Simulation summary

[r2SCAN] Zn5CdS3Se3 [P3m1]: calculated largest gap near E_F = 1.327 eV, calculated gap between the highest occupied and lowest unoccupied levels = 1.327 eV
[r2SCAN] Al2MnO4 spinel [Fd-3m], point defect v_Al⁰, 56 atoms per supercell: calculated largest gap near E_F = 3.067 eV, calculated gap between the highest occupied and lowest unoccupied levels = 0.000 eV
[HSE06@PBE] rock-salt AgCl [Fm-3m], I substituting for Cl, 1 in 16: calculated largest gap near E_F = 2.142 eV, calculated gap between the highest occupied and lowest unoccupied levels = 2.142 eV; vs experimental value: undoped AgCl (Fm-3m): band gap 3.0 eV
[PBE] CdPbSe2 [R-3m]: calculated largest gap near E_F = 0.356 eV, calculated gap between the highest occupied and lowest unoccupied levels = 0.356 eV
[r2SCAN] GeSi2 [P3m1]: calculated largest gap near E_F = 0.795 eV, calculated gap between the highest occupied and lowest unoccupied levels = 0.795 eV
[HSE06] ordered Ge0.25Si0.75 [P3m1] (remark: doubtful: the step to a band edge, which was taken from another method's bands, may not hold here): calculated largest gap near E_F = 1.115 eV, calculated gap between the highest occupied and lowest unoccupied levels = 1.115 eV
[revPBE] ordered Sn0.125Ge0.125Si0.75 [P-42m]: calculated largest gap near E_F = 0.240 eV, calculated gap between the highest occupied and lowest unoccupied levels = 0.240 eV
[PBEsol] TiO2 [Pnma], vanadium replacing titanium, on 1 of 8 sublattice sites: calculated largest gap near E_F = 2.309 eV, calculated gap between the highest occupied and lowest unoccupied levels = 0.537 eV; vs experimental value: undoped TiO2 (I41/amd): band gap 3.4 eV
[PBE] BN, point defect Al_B in a sheet, on 1 of 16 sublattice sites: calculated largest gap near E_F = 3.796 eV, calculated gap between the highest occupied and lowest unoccupied levels = 3.796 eV
[HSE06] ordered Zr0.5Ti0.5O2 [P2/c], vanadium replacing zirconium, on 1 of 6 sublattice sites (remark: doubtful): calculated largest gap near E_F = 3.160 eV; vs experimental value: undoped Zr0.5Ti0.5O2 (alloy, Pbcn): band gap 3.65 eV (diffuse reflectance at room temperature)
[LDA] InAgRbCsBr6 [F-43m]: calculated largest gap near E_F = 0.397 eV, calculated gap between the highest occupied and lowest unoccupied levels = 0.000 eV
[PBEsol] W2Se3Te [P3m1], P substituting for Te, 1 in 4 (remark: doubtful: the moment doesn't fit the electron count, so bands are partly filled on this k-mesh): calculated largest gap near E_F = 0.575 eV, calculated gap between the highest occupied and lowest unoccupied levels = 0.000 eV
[HSE06@PBE] SnO2, ultrathin sheet: calculated largest gap near E_F = 4.394 eV, calculated gap between the highest occupied and lowest unoccupied levels = 4.394 eV
[vdW-DF-cx] Mo4SSeTe6 [Pm]: calculated largest gap near E_F = 0.573 eV, calculated gap between the highest occupied and lowest unoccupied levels = 0.573 eV
[PBE+D3] B2PN [P-4m2], point defect Se_P, on 1 of 8 sublattice sites: calculated largest gap near E_F = 0.592 eV, calculated gap between the highest occupied and lowest unoccupied levels = 0.000 eV
[HSE06@PBE] Ga3Al2P5 [Cm]: calculated largest gap near E_F = 2.232 eV, calculated gap between the highest occupied and lowest unoccupied levels = 2.232 eV